Q: What does r²SCAN give for the (110) facet of β1-Cu₃Al (Fm-3m, #225) (slab: large)?
A: The oxygen adsorption energy calculated with the r²SCAN functional is -0.22 eV.

Task: estimate the HSE result for rhombohedral LAO (R-3c, #167).
Answer: calculated smallest valence-to-conduction band separation at the same k-point 5.52 eV, calculated density 6.55 g/cm³ and energy relative to competing phases -44 meV per atom
In experiments on it, the band gap is 5.6 eV (single crystal, optical measurement) and the density is 6.51 g/cm³ (pseudocubic perovskite, single crystal, 298 K).

Task: estimate the r²SCAN result for the (211) surface of ScNi (Pm-3m) (no spin).
Answer: surface energy γ 1.61 J/m2

Task: estimate the r²SCAN result for monoclinic Hf₆Ti₆CuC₄N₆ (Pm, #6).
Answer: volume 11.8 Å³ per atom

Q: What does HSE give for rhombohedral lanthanum scandate (R3c, #161)?
A: The calculated E_g (with SOC) is 5.96 eV and the energy relative to competing phases is 23 meV per atom.
Experiment gives LaScO3 (Pnma) a band gap of 6.0 eV (onset of optical conductivity).

Task: estimate the r²SCAN result for the (210) facet of monoclinic BeGaAlGeN₄ (Pc, #7).
Answer: surface energy γ 2.08 J/m2

Q: What does r2SCAN+U give for MgCoO3 (P-1)?
A: The modulus of elasticity in shear is 100 GPa and the modulus of elasticity in tension is 254 GPa.

Q: What does r²SCAN give for the point defect Heᵢ in tetragonal LaIr₂Ge₂ (P4/nmm, #129) (remark: in a cell of 20 atoms)?
A: The binding energy of a single interstitial He atom is -2.11 eV and the relaxation volume of one He interstitial is 4.8 Å3.

Q: What does r²SCAN give for tetragonal NaMgP (P4/nmm, #129)?
A: The volume is 21.3 Å³ per atom.

Q: What does r2SCAN+rVV10 give for monoclinic KHf₁₂B₁₆Bi₇ (Pm, #6)?
A: The modulus of elasticity in shear is 43 GPa and the modulus of elasticity in tension is 104 GPa.

Task: estimate the r²SCAN result for the (10-11) facet of hexagonal Mn₂CoAs₃ (P6₃/mmc, #194).
Answer: surface energy γ 1.02 J/m2

Q: What does r²SCAN give for orthorhombic ordered Sr₀.₅Ca₀.₅YCoRuSi₂ (P222₁, #17)?
A: The volume is 20.3 Å³ per atom.

Q: What does HSE give for rhombohedral NaScS₂ (R-3m, #166)?
A: The calculated smallest valence-to-conduction band separation at the same k-point is 3.69 eV, the calculated density is 2.73 g/cm³ and the energy relative to competing phases is -160 meV per atom.

Q: What does r²SCAN give for tetragonal ZrAu₂ (I4/mmm, #139)?
A: The calculated density is 14.32 g/cm³, the energy relative to competing phases is -36 meV per atom, the atomisation energy per atom is 4.82 eV/atom and the density of states at the Fermi level is 0.34 per eV per atom.

Q: What does r²SCAN give for the (131) facet of orthorhombic YCoGe₂ (Cmcm, #63)?
A: The adsorption energy of the undissociated CH₄ molecule with the r²SCAN meta-GGA is -0.19 eV.

Task: estimate the r²SCAN result for ScFe2 (Fd-3m).
Answer: formation energy per atom -0.16 eV/atom